r2SCAN meta-GGA gives PbSnTe2 (No. 25) a V/N of 34.1 Å^3/atom.

PBE+SOC predicts that marcasite-type RuAs2 (+0.75% [010] uniaxial strain) has a V/N of 17.3 Å^3/atom. In experiments on unstrained RuAs2 (Pnnm), the volume is 16.61 Å³/atom (diffraction).

DFT (PBE) predicts that CuFeRh2F12 (No. 2) has a V/N of 12.9 Å^3/atom.

DFT-LDA predicts that Sn2PtS4Se2 (No. 156) (at a pressure of 3 GPa) has a V/N of 19.7 Å^3/atom.

MACE-MPA-0 (machine-learned potential) gives Cd2Zn3Se3Te2 (No. 160) a V/N of 28.7 Å^3/atom.

PET-OMat-S+D3(BJ) (machine-learned potential) predicts that K2CuCl4 (P4/mmm) (remark: not the ground state) has a V/N of 28.4 Å^3/atom.

MACE-MPA-0 (machine-learned potential) predicts that HfGeO4 (Cmmm) (-2.4% biaxial strain in the (010) plane) has a V/N of 10.7 Å^3/atom. In experiments on unstrained HfGeO4 (I41/a), the volume is 10.34 Å³/atom (diffraction).

DFT (PBE) gives Ba2LaNbO6 (P4/mmm) a V/N of 17.0 Å^3/atom. Experimentally, Ba2LaNbO6 (C2/m) has a volume of 16.10 Å³/atom (diffraction).

r2SCAN meta-GGA predicts that GeSi7 (No. 12) (+0.75% biaxial strain parallel to (010)) has a V/N of 20.6 Å^3/atom.

PET-OMAD-S (machine-learned potential) predicts that orthorhombic CaCl2 (No. 58) (-2.4% biaxial strain parallel to (010)) has a V/N of 27.0 Å^3/atom. In experiments on unstrained CaCl2 (Pnnm), the volume is 28.09 Å³/atom (diffraction).

DFT (PBEsol) gives Cs2O6IBr (No. 8) a V/N of 19.6 Å^3/atom.

MACE-MPA-0 (machine-learned potential) gives GdCu5 (P6/mmm) a V/N of 15.4 Å^3/atom. As measured, it has a volume of 15.02 Å³/atom (diffraction).